{"formula": "tin copper oxide SnCuO2", "sg": "P4mm", "xc": "PBE+D3(BJ)", "formation enthalpy [eV/atom]": -0.78}
{"formula": "SnHfGe2O8", "sg": "I-4", "case": "ε_[001] = -0.8%, uniaxial", "xc": "HSE06@PBE", "theoretical VBM–CBM gap [eV]": 4.25}
{"formula": "Mg-Ni compound Mg2Ni", "sg": "I4/mcm", "xc": "LDA", "formation enthalpy [eV/atom]": -0.17, "experimental value": "Mg2Ni (hexagonal, P6222): formation enthalpy -12.4 kcal/mol, or -0.179 eV/atom (298 K)"}
{"formula": "HfVNb2N4", "sg": "P2/m", "case": "-0.8% biaxial strain in the (100) plane", "xc": "r2SCAN", "volume per atom [Å³/atom]": 10.5}
{"formula": "Ta2CN", "sg": "P-6m2", "case": "ε_[0001] = -1.2%, uniaxial", "xc": "PBE", "volume per atom [Å³/atom]": 11.2}
{"formula": "PdNi3Si4", "sg": "Pm", "xc": "SevenNet-l3i5 (machine-learned potential)", "remark": "without LO-TO splitting", "highest phonon wavenumber at q = 0 (without LO–TO splitting) [1/cm]": 381}
{"formula": "Ni3PtGeSi3", "sg": "Pm", "case": "(010) in-plane biaxial strain of +3%", "xc": "PBEsol", "density of states within about 0.2 eV of the Fermi energy [states/eV per atom]": 0.351, "strain-induced change in total energy [meV/atom]": 11.78, "avg. in-plane stress (+ = tension) [GPa]": 3.973}
{"formula": "Hf5CN4", "sg": "R-3m", "xc": "PET-MAD-S 1.6 (machine-learned potential)", "volume per atom [Å³/atom]": 11.8}
{"formula": "cubic perovskite TiSrO3", "case": "+1.5% biaxial strain in (001), no Poisson relaxation", "xc": "AM05", "conduction-band effective mass [mₑ]": 0.56, "experimental value": "TiSrO3 (Pm-3m): electron mass 1.5 mₑ (a cyclotron mass, at a low temperature, by quantum oscillations, on electron-doped single crystals)"}
{"formula": "Ga2AlAsSb2", "sg": "Imm2", "xc": "r2SCAN", "unit-cell edge length a [Å]": 4.238, "lattice parameter b [Å]": 4.247, "unit-cell edge length c [Å]": 17.91, "mass density [g/cc]": 4.994, "average nearest-neighbor distance [Å]": 2.572, "shortest Ga–X distance (X in the first shell) [Å]": 2.525}
{"formula": "strontium cadmium arsenide SrCd2As2", "sg": "P-3m1", "case": "(0001) in-plane biaxial strain of +1.2%", "xc": "PET-MAD-S 1.6 (machine-learned potential)", "remark": "without LO-TO splitting", "highest phonon wavenumber at q = 0 (without LO–TO splitting) [1/cm]": 158}
{"formula": "marcasite-type OsAs2", "xc": "PBEsol", "mass density [g/cc]": 11.20, "average nearest-neighbor distance [Å]": 2.439, "unit-cell edge length a [Å]": 5.421, "lattice parameter b [Å]": 6.187, "unit-cell edge length c [Å]": 3.007, "mean As-site bond distance (CN = 6) [Å]": 2.651, "experimental value": "density 11.2 g/cm³ (omeiite, 298 K, calculated from cell of natural mineral, about 14% Ru on Os site, X-ray cell), a = 5.406, b = 6.175, c = 2.994 Å (298 K, diffraction, on the paper's own axes)"}
{"formula": "titanium bromide TiBr4", "sg": "C2/c", "case": "(001) in-plane biaxial strain of -1.2%", "xc": "PBE", "hole effective mass (harmonic mean over directions) [mₑ]": 0.917}
{"formula": "SnSiGe2", "sg": "P3m1", "case": "+3% biaxial strain in the (0001) plane, other dimensions held", "xc": "PET-OMAD-S (machine-learned potential)", "lowest zone-centre optic mode frequency (negative when imaginary) [1/cm]": 55.88}
{"formula": "SnMoS4", "sg": "Imma", "xc": "SevenNet-0 (machine-learned potential)", "volume per atom [Å³/atom]": 22.6}
{"formula": "B5AlN4P2", "sg": "Cm", "xc": "PBE", "mass density [g/cc]": 2.542, "average nearest-neighbor distance [Å]": 1.601, "unit-cell edge length a [Å]": 11.54, "lattice parameter b [Å]": 2.700, "unit-cell edge length c [Å]": 8.694, "conventional unit cell angle β [°]": 106.4}
{"formula": "cubic MoC", "sg": "Fm-3m", "case": "on the lattice of NbC", "xc": "LDA (VWN)", "net magnetic moment μ [μB/atom]": 0.00}
{"formula": "h-BN-type MgO", "xc": "r2SCAN", "remark": "doubtful: it includes the strain energy of another functional's geometry", "total energy with respect to the NaCl-type structure [meV/atom]": 63.45}
{"formula": "Ga3In3PAs5", "sg": "Pmm2", "xc": "PBEsol", "formation enthalpy [eV/atom]": -0.24}
{"formula": "rock-salt TaC", "xc": "PBE", "volume per atom [Å³/atom]": 11.2, "experimental value": "volume 11.04 Å³/atom (diffraction)"}
{"formula": "Ga4In3As3Sb4", "sg": "R3m", "case": "ε_[0001] = +3%, uniaxial", "xc": "MACE-MPA-0+D3(BJ) (machine-learned potential)", "strain-induced change in total energy [meV/atom]": 6.588, "σ_uniaxial (tensile > 0) [GPa]": 2.444}
{"formula": "tantalum niobium antimonide TaNbSb2", "sg": "P1", "case": "P1 atomic arrangement", "xc": "PBEsol", "mass density [g/cc]": 10.39, "average nearest-neighbor distance [Å]": 2.771, "unit-cell edge length a [Å]": 6.582, "lattice parameter b [Å]": 7.399, "unit-cell edge length c [Å]": 7.401}
{"formula": "Ta3CN2", "sg": "Amm2", "xc": "PBE", "volume per atom [Å³/atom]": 11.0}
{"formula": "CuS", "sg": "P42/mmc", "xc": "MACE-MPA-0 (machine-learned potential)", "C44 [GPa]": 1.08}